DFT results

crystal & symmetry & case & method & remark & result & lab value \\
\hline
KNbO3 & Amm2 & As substituting for O (6-fold site), 1 in 18 & DFT-PBEsol & - & theoretical occupied-unoccupied gap 0.170 eV & - \\
hexagonal Laves phase NbCr$_2$ (10-10) surface & - & 12.6-Å-thick slab & MS0 & - & work function φ 4.04 eV & - \\
SrTcO$_3$ (100) surface & C2/m & 18.2-Å-thick slab & SOGGA & - & VBM depth below vacuum 3.33 eV & - \\
ordered Hf$_{0.75}$Ti$_{0.25}$As & P3m1 & - & DFT-PBEsol & - & lattice parameter a 3.717 Å; cell parameter along the c axis 12.48 Å; density 9.820 g cm⁻³; mean NN distance 2.614 Å; minimum nearest-neighbour distance 2.513 Å & - \\
MgSO$_4$ (magnesium sulfate) & I4$_1$/amd & (110) face, 9.3-Å-thick slab & MACE-MPA-0+D3(BJ) (machine-learned potential) & - & E$_{surf}$ 0.74 J m⁻² & - \\
Ag$_3$Cu$_2$ & P4mm & - & DFT-r2SCAN & - & lattice parameter a 2.888 Å; cell parameter along the c axis 17.95 Å & - \\
VIrCuGa & F-43m & (110) surface, 10.5 Å film & DFT-r2SCAN & doubtful: the cells may be in different spin or electronic states, so their differences needn't come from the stated change & E$_{surf}$ 1.74 J m⁻² & - \\
ilmenite-type zinc metasilicate (11-20) surface & R-3 & 9.5-Å-thick slab & DFT-PBEsol & - & E$_{surf}$ 1.28 J m⁻² & - \\
EuZnAl3 & F222 & - & DFT-HSE06 & - & density of electronic states g(E) within roughly 0.4 eV on either side of the Fermi level 0.219 states/eV per atom; spin polarisation of the electronic states near the Fermi level 3.76 %; largest single-site spin moment (m$_{max}$) 6.978 μ_B & - \\
ilmenite-type NiTiO3 & - & substitutional potassium impurity at the titanium site, 1-in-8 replacement & DFT-HSE06 & not the ground state; doubtful & theoretical largest energy gap near the Fermi level 1.917 eV & - \\
Cd$_2$Hg$_4$S$_5$Te & P3 & - & DFT-HSE06 & - & cell volume per atom 27.3 Å^3/atom & - \\
InBi & P63mc & - & PET-MAD-S 1.6 (machine-learned potential) & - & cell volume per atom 38.5 Å^3/atom & InBi (P4/nmm): volume = 29.88 Å³/atom (diffraction) \\
Bi3NbO7 & C2221 & - & rMS-RPBEl & - & theoretical largest energy gap near the Fermi level 2.148 eV; theoretical occupied-unoccupied gap 2.148 eV & - \\
CoSi$_4$ & P3$_1$21 & Ni$_{Co}$ center, 1 out of 6 & DFT-PBEsol & - & energy of substitution 0.64 eV & - \\
YFeB & P4/nmm & neutral V$_{Y}$ center, simulation box of 24 atoms & DFT-HSE06 & - & density of electronic states g(E) within roughly 0.4 eV on either side of the Fermi level 0.434 states/eV per atom; spin polarisation of the electronic states near the Fermi level -6.92 %; total magnetic moment per cell 11.43 μ_B; largest single-site spin moment (m$_{max}$) 1.973 μ_B & - \\
BaOsTeO$_6$ & P312 & neutral Ba$_{i}$ center, simulation box of 27 atoms & DFT-HSE06 & doubtful & theoretical largest energy gap near the Fermi level 0.687 eV & - \\
stishovite (silica) & - & Se$_{Si}$ center, 6.25% Se doping & DFT-HSE06 & - & lattice parameter a 4.213 Å; cell parameter along the c axis 2.694 Å; average of the 6 shortest interatomic distances from the doping site 1.947 Å; relative variation of the volume per atom 2.790 % & - \\
MgCd5S6 & R3 & Zn substituting for Cd (site 3 of 3), 1 in 20 & DFT-HSE06 & - & energy of substitution -0.25 eV & - \\
Cd$_4$ZnSe$_4$S & P1 & - & PBEsol+D3(BJ) & - & hole effective mass m$_h$* harmonically averaged over directions 0.210 m₀ & - \\
BeTlBr$_3$ (001) surface & C2/m & 10.8-Å-thick slab & DFT-PBEsol & - & E$_{surf}$ 0.03 J m⁻² & - \\
ordered In$_{0.5}$Ga$_{0.5}$Bi (110) surface & I-42d & 4.6-Å-thick slab & DFT-r2SCAN & - & mean NN distance 2.763 Å; film thickness measured between the outermost atomic centers 3.174 Å; minimum nearest-neighbour distance 2.711 Å & - \\
Cs$_2$PdTe$_2$ & Pbam & - & vdW-DF3-opt1 & - & electron band mass 0.59 m₀ & - \\
GdCrO$_4$ (gadolinium chromate(V)) & - & (110)-oriented slab, t ≈ 10 Å, outermost O atoms replaced with Se & DFT-HSE06 & - & net spin moment 1.38 Bohr magnetons per atom & - \\
RhPt$_2$Sn$_4$ & R-3m & - & PET-OMAD-S (machine-learned potential) & - & bulk modulus B 120 GPa & - \\
Sc$_2$CoNiGa$_{10}$ & P4/mmm & neutral Ga$_{Sc}$ center, simulation box of 28 atoms & DFT-r2SCAN & - & density of electronic states g(E) within roughly 0.4 eV on either side of the Fermi level 0.320 states/eV per atom & - \\
DyNiSb$_2$ (100) surface & P4/nmm & 4.3-Å-thick slab & DFT-PBEsol & - & spin polarisation of the electronic states near the Fermi level -77.99 %; largest single-site spin moment (m$_{max}$) 4.564 μ_B & - \\
TaIrCo$_4$ & F-43m & neutral V$_{Ir}$ center, simulation box of 24 atoms & HISS & - & largest single-site spin moment (m$_{max}$) 2.096 μ_B & - \\
FeF$_3$ (iron(III) fluoride) & I4$_1$/amd & Pb$_{Fe}$ center, 1 out of 8 & DFT-r2SCAN & - & lattice parameter a 7.438 Å; cell parameter along the c axis 10.57 Å & - \\
CdCl$_2$ (cadmium chloride) & Fdd2 & - & DFT-PBEsol & - & cell volume per atom 30.6 Å^3/atom & CdCl2 (R-3m): volume = 24.94 Å³/atom (diffraction) \\
Y$_2$Ir$_3$Rh & R-3m & Co$_{Rh}$ center, 1 out of 4 & DFT-r2SCAN & - & energy of substitution 0.94 eV & - \\
CaBiO2I & Cmcm & (110) surface, 15.7 Å film & DFT-HSE06 & - & theoretical electronic band gap 4.00 eV & - \\
ZrAu3 & Pmmn & - & DFT-HSE06 & - & density of electronic states g(E) within roughly 0.2 eV on either side of the Fermi level 0.390 states/eV per atom & - \\